Computed values

Formula & Space group & System & Functional & Remark & Electron effective mass m* [m0] & experiment \\
\hline
rhombohedral Sn₂S₃O₁₂ & R3̄, #148 & -3% (0001) biaxial strain & rev-vdW-DF2 & doubtful & 2.98 & - \\
trigonal calcium tin bromide (Ca₃SnBr₈) & P3m1, #156 & - & rev-vdW-DF2 & - & 0.50 & - \\
monoclinic hafnium titanium oxide (HfTi₃O₈) & Cm, #8 & pressurized to 5 GPa & GFN1-xTB (tight binding) & - & 1.91 & - \\
MgZn4O5 & I-4m2 & +2% biaxial strain in the (110) plane & DFT (PBEsol) & - & 0.18 & - \\
monoclinic KCsGe₂Br₆ & Pm, #6 & in the CsRbGe₂Br₆ lattice & r2SCAN+D3(BJ) & - & 0.62 & - \\
Al4Sb3P & P-43m & +3% uniaxial strain along [111] & WC & - & 0.20 & - \\
trigonal ZnCdSSe & P3m1, #156 & - & DFT (PBE) & - & 0.11 & - \\
Ruddlesden–Popper Mn₂Ca₃O₇ & Cmc2₁, #36 & uniaxial strain ∥ [001]: +3% & DFT (PBEsol) & - & 1.38 & - \\
orthorhombic hafnium zirconium titanium oxide (Hf₂ZrTiO₈) & C222, #21 & +2.4% (001) biaxial strain & r2SCAN+D3(BJ) & doubtful & 1.03 & - \\
CaWO4 & I41/a & -1% biaxial strain in the (001) plane & DFT (PBE) & - & 3.16 & - \\
rhombohedral magnesium aluminum tin oxide (MgAl₂SnO₆) & R32, #155 & - & DFT (PBEsol) & - & 0.31 & - \\
triclinic lithium silver gold bromide (LiAgAu₂Br₈) & P1̄, #2 & - & DFT (r2SCAN) & - & 0.85 & - \\
tetragonal lead zirconium hafnium oxide (Pb₂ZrHfO₆) & P4/mmm, #123 & - & DFT (PBE) & doubtful & 0.26 & - \\
monoclinic lanthanum lutetium oxide (LaLuO₃) & P2₁/m, #11 & -1% (001) biaxial strain & DFT (PBEsol) & doubtful & 1.39 & - \\
lisitsynite (KBSi₂O₆) & - & pressurized to 4.5 GPa & DFT (PBEsol) & - & 0.51 & - \\
defect chalcopyrite CdGa2Se4 & I-4 & -1% biaxial strain in the (110) plane & GLLB-SC & - & 0.17 & unstrained CdGa2Se4 (I-4): electron mass = 0.14 m_e (single crystal, 13 K, analysis of measured exciton spectra) \\
monoclinic PbS₂O₅ & P2₁/c, #14 & +1% (001) biaxial strain & DFT (PBE) & doubtful & 1.68 & - \\
PbCdSSe & R3m & at 2 GPa & LDA (VWN) & - & 0.20 & - \\
monoclinic W₂Se₃S & Cm, #8 & -1.5% (100) biaxial strain & r2SCAN+rVV10 & doubtful & 0.49 & - \\
trigonal gallium aluminum nitride (GaAlN₂) & P3m1, #156 & -1.5% (112̄0) biaxial strain & DFT (PBE) & - & 0.23 & - \\
alpha-Ga₄GeO₈ & - & +6.75% [010]/[001] shear strain & GLLB-SC & - & 0.31 & - \\
monoclinic indium gallium aluminum phosphide (In₃Ga₄AlP₈) & Pm, #6 & - & PBE+D3 & - & 0.09 & - \\
trigonal Ga₃P₂As & P3m1, #156 & +1.5% [112̄0]/[0001] shear strain & DFT-LDA & - & 0.08 & - \\
Mg2Cd4BeSe7 & R3m & - & DFT (PBEsol) & - & 0.11 & - \\